Computed values

PBEsol gives orthorhombic niobium disilicide (space group Ccce, no. 68) a modulus of rigidity of 141 GPa and an E-modulus of 339 GPa. In experiments on NbSi2 (P6222), the shear modulus is 153.2 GPa (single crystal, resonant ultrasound spectroscopy) and the Young's modulus is 362.8 GPa.

r²SCAN gives trigonal NiRu2Al3 (space group P-3m1, no. 164) an incompressibility of 207 GPa.

r²SCAN predicts that a (20-21) slab of hexagonal Rh3Ir (space group P63/mmc, no. 194) has a work function Φ of 5.19 eV.

HSE06 predicts that LaMgBePN4 (space group P1) has a magnetic moment of 0.00 μB per atom.

HSE06 gives rhombohedral Mg9Ge2S8 (space group R3m, no. 160) a computed direct band gap of 1.66 eV and a computed energy gap including spin-orbit interaction of 1.07 eV.

BEEF-vdW, on RPBE's structures predicts that a (0 0 1) slab of orthorhombic Ta2Al2GeSi (space group Amm2, no. 38) (slab: large) has a BEEF-vdW hydrogen adsorption energy E_ads of -0.03 eV, a BEEF-vdW nitrogen adsorption energy E_ads of -0.37 eV and an E_ads(H) − E_ads(N) (BEEF-vdW) of 0.34 eV.

HSE06 gives monoclinic Sc2GeO5 (space group C2/c, no. 15) a magnetic moment of 0.00 μB per atom.

HSE06 predicts that Cu2CdGe3S8 (space group C2) has a computed direct band gap of 1.58 eV and a computed energy gap including spin-orbit interaction of 1.58 eV.

r²SCAN predicts that hexagonal ThMgCu (space group P-62m, no. 189) has an incompressibility of 72 GPa.

r²SCAN predicts that a neutral Ni vacancy in NiPtZn2 (space group P4/mmm) (Ni-rich) has a formation energy E_f of 0.58 eV.

r²SCAN gives the (211) surface of Ir2FeAl (space group Fm-3m) a surface formation energy of 2.53 J m⁻².

r²SCAN+rVV10 gives triclinic Li4CdIn4Se5S4 (space group P-1, no. 2) a magnetic moment of 0.00 μB per atom.

r²SCAN predicts that monoclinic FeAl4 (space group C2/c, no. 15) has an E_f of -0.08 eV atom⁻¹.

the study of a defect (r²SCAN, against HSE06's band edges) gives a H_i center in orthorhombic Be3SeS2 (space group Pmn21, no. 31) a ΔH_f of the defect at E_F = E_VBM + E_g/2 in its most favorable growth limit of 2.57 eV.

HSE06 predicts that monoclinic silicon dioxide (space group C2, no. 5) has a computed direct band gap of 7.69 eV. When SiO2 (P42/mnm) is measured, the optical gap is 8.75 eV (single crystal, 290 K, optical absorption threshold).

r²SCAN predicts that a (21-30) slab of hexagonal diamond elemental silicon (space group P63/mmc, no. 194) has a surface formation energy of 1.40 J m⁻². In experiments on Si (Fd-3m), the surface energy is 1.24 J/m² (single crystal, solid-vapour).

r²SCAN gives the (100) surface of NiGeSe (space group Pca21) (no spin) a work function Φ of 4.87 eV.

r²SCAN gives the (010) surface of CoGa2Al (space group Cmcm) a surface formation energy of 1.28 J m⁻².

r²SCAN gives cubic W3Ru2SiC (space group Fd-3m, no. 227) a volumetric mass density of 14.47 g/cm^3, an energy above the convex hull of competing phases of 115 meV per atom, a cohesive energy of the solid of 7.11 eV atom⁻¹ and a total DOS at the Fermi energy of 0.55 per eV per atom.

r²SCAN gives a (2 1 1) slab of L21 Ni2TiGa (spin-paired calculation) a work function Φ of 4.10 eV.

PBEsol gives Ti3WSiB7 (space group Cmcm) a volumetric mass density of 6.64 g/cm^3, an energy above the convex hull of competing phases of 41 meV per atom and a total DOS at the Fermi energy of 0.17 per eV per atom.

r²SCAN gives tetragonal LiCa2ZnN (space group P4/mmm, no. 123) a maximum local magnetic moment of 0.16 μB, a saturation magnetic polarisation J_s of 0.00 T, an abs(P(E_F)) of 0.00 % and an energy gain of the FM state over the most stable alternative spin configuration of -25 meV per magnetic atom.

r²SCAN+rVV10 gives cubic Mn4GaSe4S4 (space group F-43m, no. 216) a computed E_gap of 0.00 eV.

r²SCAN+rVV10 gives monoclinic Ta3WSe8 (space group Cm, no. 8) (remark: the magnetic order is undecided) a magnetic moment of 0.08 μB per atom.

r²SCAN predicts that a V_O^× center in monoclinic SrCa3Hf4O12 (space group Pm, no. 6) (oxygen-rich environment) has a formation energy E_f of 7.13 eV.

r²SCAN+rVV10 gives CaBiGe(OH)Se3 (space group C2/m) a volumetric mass density of 5.53 g/cm^3, an energy above the convex hull of competing phases of 97 meV per atom and a cohesive energy of the solid of 3.80 eV atom⁻¹.

r²SCAN predicts that tetragonal Ta5C4 (space group I4/mmm, no. 139) has a computed E_gap of 0.00 eV.

r²SCAN predicts that Ti2V5W2Cd5 (space group P4/mmm) has an incompressibility of 105 GPa.

r²SCAN predicts that monoclinic Hf4Ta5Si6N18 (space group C2/m, no. 12) has an incompressibility of 121 GPa.

HSE06 predicts that rhombohedral barium monoaluminate (space group R-3m, no. 166) has a computed direct band gap of 5.50 eV. Experimentally, BaAl2O4 (P63) has a band gap of 5.8 eV (approximate).

r²SCAN gives a (1 0 0) slab of orthorhombic CuSi2N3 (space group Cmc21, no. 36) an ionization potential of 5.57 eV.

r²SCAN+rVV10 predicts that PbCdS2 (space group R-3m) has a volumetric mass density of 6.94 g/cm^3, an energy above the convex hull of competing phases of 34 meV per atom and a cohesive energy of the solid of 3.34 eV atom⁻¹.